Simulation summary

A zirconium dopant on a niobium site (Zr<sub>Nb</sub>) (site 1 of 2) in C2 Nb1 Si1 (P3m1, #156) (on 1 of 8 sublattice sites) was studied in DFT (r2SCAN), where its density of states within about 0.4 eV of the Fermi level equals 0.297 states/eV per atom.

The (110) facet of Al1 Cu1 Ni1 (I4mm, #107) (6.2 Å slab) was studied in MACE-MPA-0 (machine-learned potential), where its surface energy equals 1.38 J/m².

An atomically thin sheet of Pt1 Se4 Sn1 (C2/m, #12) (N = 2 layers) was studied in rSCAN, where its ionization potential equals 5.70 eV.

Within PBE+D3(BJ), an atomically thin sheet of Cr1 O6 Te1 (Pm, #6) (N = 2 layers) (remark: doubtful) is found to have an ionization potential of 7.31 eV.

Within DFT (r2SCAN), a bismuth dopant on a tin site (Bi<sub>Sn</sub>) (next to 3 S and 3 Se) in Pb1 S1 Se2 Sn2 (P3m1, #156) (x_Bi = 12.5%) (remark: doubtful: the cells may differ in a second way, such as a distortion that only some of them made, so their differences needn't come from the stated change) is found to have a lattice constant c of 10.39 Å and a change in volume per atom of 1.298 %.

C1 Ge4 Si3 (P3m1, #156) was studied in DFT (PBE) (remark: doubtful), where its density of states within about 0.2 eV of the Fermi level equals 0.067 states/eV per atom.

Within DFT (r2SCAN), the (11-20) surface of Al2GaP2As (P3m1) (7.9 Å film) is found to have an electron affinity of 4.17 eV.

A zirconium dopant on a niobium site (Zr<sub>Nb</sub>) (site 4 of 4) in As1 Nb6 P5 (C2, #5) (on 1 of 30 sublattice sites) was studied in DFT (r2SCAN), where its lattice constant a equals 4.754 Å, its lattice constant b equals 11.57 Å, its lattice constant c equals 7.509 Å, its mean distance from the doped site to its 6 nearest neighbours equals 2.605 Å and its change in volume per atom equals 0.541 %.

Within DFT (PBEsol), Mg substituting for Al (next to 1 As and 3 P) in Ga3Al3P2As4 (P3m1) (1 in 9) is found to have a lattice constant a of 3.951 Å, a lattice constant c of 19.63 Å, a mean distance from the doped site to its 4 nearest neighbours of 2.528 Å and a change in volume per atom of 0.830 %.

Within DFT (PBEsol), Ga2 In4 N1 Sb5 (P3m1, #156) is found to have a density of states within about 0.4 eV of the Fermi level of 0.146 states/eV per atom.

The (001) surface of AuTeI (P21/c) (14.3 Å film) was studied in DFT (r2SCAN), where its mean distance to the nearest neighbour equals 2.647 Å, its distance between the film's outermost nuclei equals 14.47 Å and its shortest distance between two atoms equals 2.568 Å.

Within MACE-MPA-0 (machine-learned potential), As4 Ga2 In3 Sb1 (Imm2, #44) is found to have an elastic Debye temperature of 225.1 K.

Within r2SCAN+rVV10, an atomically thin sheet of 2H-WS<sub>2</sub> (N = 5 layers) is found to have an ionization potential of 5.35 eV. Experimentally, WS2 (R3m) has an ionisation energy of 5.74 eV (film, 1 layer).

The (001) surface of MoGe2 (Pnma) (4.3 Å film) was studied in DFT (PBEsol), where its mean distance to the nearest neighbour equals 2.522 Å, its distance between the film's outermost nuclei equals 2.489 Å and its shortest distance between two atoms equals 2.520 Å.

Neutral interstitial niobium (Nb<sub>i</sub>) in Nb5 Si3 (P6<sub>3</sub>/mcm, #193) (supercell size: 32 atoms, chemical potential limit: Si-rich) was studied in PET-MAD-S 1.6 (machine-learned potential), where its defect formation energy equals 3.74 eV.

The (110) surface of thortveitite-type In2Ge2O7 (C2/m) (10.6 Å film) was studied in HSE06@PBE, where its calculated smallest direct gap equals 3.386 eV. Experimentally, bulk In2Ge2O7 (C2/m) has a band gap of 4.43 eV.

Within SevenNet-0 (machine-learned potential), N substituting for O (next to 3 Cd and 3 Zn) in MgCdZnO3 (P3m1) (1 in 12) is found to have a substitution energy of 3.97 eV.

Within LAK, MgHfN2 (I-42d) (remark: doubtful: it includes the strain energy of another functional's geometry) is found to have an energy of formation of -1.54 eV per atom.

Within DFT (PBEsol), Al3 Ga1 P4 (P-43m, #215) is found to have a calculated band gap of 1.49 eV.

The (010) facet of O5 Ta1 V1 (P2<sub>1</sub>/m, #11) (7.5 Å slab) was studied in HSEsol, where its ionization potential equals 7.77 eV.

Within DFT (PBEsol), a silicon dopant on an aluminum site (Si<sub>Al</sub>) in chalcopyrite GaAlP<sub>2</sub> (on 1 of 8 sublattice sites) is found to have a lattice constant a of 5.476 Å, a lattice constant c of 10.73 Å, a mean distance from the doped site to its 4 nearest neighbours of 2.279 Å and a change in volume per atom of -0.946 %.

A lutetium dopant on a scandium site (Lu<sub>Sc</sub>) in Na1 O2 Sc1 (I4<sub>1</sub>/amd, #141) (on 1 of 8 sublattice sites) was studied in DFT (PBEsol), where its substitution energy equals 0.08 eV.

Within DFT (PBEsol), TaNb3P4 (Cm) is found to have a mean distance from Nb to its 6 nearest neighbours of 2.521 Å.

An atomically thin sheet of Bi4 S3 Se3 was studied in DFT-LDA, where its ionization potential equals 5.63 eV.